First-principles data

Compound, Symmetry, Case, Functional, Remark, Result, experiment
ZrTa3Ge2, Fmm2, -, DFT (r2SCAN), -, DOS within ~0.2 eV of E_F 0.528 states/eV per atom, -
GaBN2, P3m1, "(0001) plane strained biaxially by +2%, remaining dimensions unchanged", DSH, -, theoretical bandgap 5.1 eV, -
HfPd8, I4/mmm, -, GFN1-xTB (tight binding), -, frequency of the lowest Γ-point optical mode (negative values denote imaginary frequencies) 75.36 cm-1, -
CsRb2RhO4, I-4m2, "ε_[001] = -2%, uniaxial", CHGNet 0.3.0 (machine-learned potential), -, strain energy per atom 0.586 meV per atom; uniaxial tensile stress (negative in compression) -0.366 GPa, -
Al6N5As, R3, -0.5% biaxial strain parallel to (0001), rSCAN, -, average electron effective mass 0.27 m_e, -
β-acetonitrile (methyl cyanide), Cmc2_1, -, PBEsol+D3(BJ), -, average volume per atom 9 Å^3/atom, "volume = 10.74 Å³/atom (206 K, diffraction)"
SrTa4O11, P6_322, "ε_[1-100] = +1%, uniaxial", DFT (PBEsol), -, theoretical bandgap 3.6 eV, -
IrCo6Ni5, Cmmm, -, PET-OMat-S (machine-learned potential), -, frequency of the lowest Γ-point optical mode (negative values denote imaginary frequencies) 124.9 cm-1, -
CaCu2Al, R-3m, -, DFT (r2SCAN), -, stiffness matrix element C13 18.08 GPa; stiffness matrix element C33 88.83 GPa; stiffness matrix element C44 16.89 GPa; Voigt-Reuss-Hill Poisson ratio ν_VRH 0.265; aggregate compressional wave velocity V_P 5.080 km/s; transverse elastic wave velocity in the polycrystal 2.873 km/s, -
carbon dioxide (CO2), P4_2/mnm, at 1.5 GPa, LC-ωPBE, -, theoretical bandgap 14.2 eV, -
ScTiNi2, P4/mmm, -, optB86b-vdW, -, theoretical bandgap 0.0 eV, -
Co3Ni, P6_3/mmc, "ε_[1-100] = -0.8%, uniaxial", DFT (PBEsol), -, mean transverse normal strain 0.224 %, -
YPt2B2, Fddd, -, DFT (PBEsol), -, average volume per atom 15 Å^3/atom, -
PdCuSn4, P4/mmm, -, DFT (r2SCAN), -, B_0 81 GPa, -
TlIn4I5, R-3m, -, hybrid DFT (HSE06), doubtful, average electron effective mass 0.29 m_e, -
ZrRuSi, Ima2, -, DFT (r2SCAN), -, density 7.702 g cm⁻³; average nearest-neighbour interatomic distance 2.577 Å; a 7.393 Å; b 11.53 Å; cell parameter along the c axis 6.689 Å; minimum Ru–neighbor distance d_min 2.466 Å, -
ordered Ba1.5Ca0.5CoO4, P-3m1, -, DFT (r2SCAN), not the ground state; doubtful, hole effective mass m_h* harmonically averaged over directions 1.907 m_e, -
potassium uranate (K2UO4), I4/mmm, +1% biaxial strain parallel to (100), DFT (r2SCAN), -, cell parameter along the c axis 13.33 Å; density 4.994 g cm⁻³; average nearest-neighbour interatomic distance 2.229 Å; minimum first-shell distance around O 1.928 Å; longest O–X distance (X = first-shell neighbor) 2.192 Å; lattice strain Δd/d_0 of the (100) planes -0.324 %, "unstrained K2UO4 (I4/mmm): a = 4.335, c = 13.13 Å (diffraction)"
PdNiCuSn, Pmmm, -, DFT (r2SCAN), -, E_f -0.2 eV per atom, -
MnFe3Pd, I4mm, -, PET-OMat-S (machine-learned potential), -, stiffness matrix element C44 83.93 GPa; Voigt-Reuss-Hill Poisson ratio ν_VRH 0.318; aggregate compressional wave velocity V_P 4.651 km/s; transverse elastic wave velocity in the polycrystal 2.402 km/s; elastic-constant Debye temperature T_D 341.1 K, -
ordered Cd0.2Zn0.8Se0.8Te0.2, R3m, -, rMS-RPBEl, doubtful: it includes the strain energy of another functional's geometry, E_f -0.5 eV per atom, -
Co2Ag3Ni3, Amm2, -, EAM (force field), -, frequency of the lowest Γ-point optical mode (negative values denote imaginary frequencies) 78.77 cm-1, -
Ti2ZnGa, P4/mmm, -, DFT (r2SCAN), -, E_f -0.4 eV per atom, -
TiGeO4, Cmmm, lattice parameters set to ZrGeO4 values, DFT (PBEsol), -, hole effective mass m_h* harmonically averaged over directions 1.792 m_e, -
ordered Mg0.5Cd0.25Zn0.25Te, Cm, -, DFT (r2SCAN), -, theoretical minimum vertical band gap 1.933 eV, -
TaHf7N4, P3m1, -0.8% biaxial strain in the (0001) plane, DFT (r2SCAN), -, DOS within ~0.4 eV of E_F 0.518 states/eV per atom; strain energy per atom 2.748 meV per atom; average in-plane stress (σ_xx + σ_yy)/2 (tensile > 0) -3.537 GPa, -
HfTi3Si2C6, P3m1, +2.4% uniaxial strain along [11-20], DFT (r2SCAN), -, theoretical minimum vertical band gap 1.053 eV, -
tungstic oxide (WO3), P-42_1m, -, TASK, -, theoretical minimum vertical band gap 2.004 eV, "WO3 (P21/c): smallest direct gap = 3.5 eV (direct optical gap, photoelectrochemical)"
AgAuNiIn, P3m1, -, hybrid DFT (HSE06), -, B_0 102 GPa, -
Ta3Mo4, I4/mmm, -, EAM (force field), -, stiffness matrix element C44 100.7 GPa; Voigt-Reuss-Hill Poisson ratio ν_VRH 0.319; aggregate compressional wave velocity V_P 5.119 km/s; transverse elastic wave velocity in the polycrystal 2.639 km/s; elastic-constant Debye temperature T_D 345.2 K, -
bismuth trisulfide (Bi2S3), P31c, "(0001) plane strained biaxially by +1.6%, remaining dimensions unchanged", DFT (r2SCAN), -, average electron effective mass 0.27 m_e, "Bi2S3 (Pnma): electron mass = 0.76 m_e (polycrystal, 3.4e+19 carriers per cm³, 295 K)"
CuNiSbS3, P2_12_12_1, "(001) plane strained biaxially by +1%, remaining dimensions unchanged", SevenNet-l3i5+D3(BJ) (machine-learned potential), doubtful: it relaxed to a cell whose proportions differ from the given one's by over 8%, strain energy per atom 1.482 meV per atom; average in-plane stress (σ_xx + σ_yy)/2 (tensile > 0) 1.317 GPa, -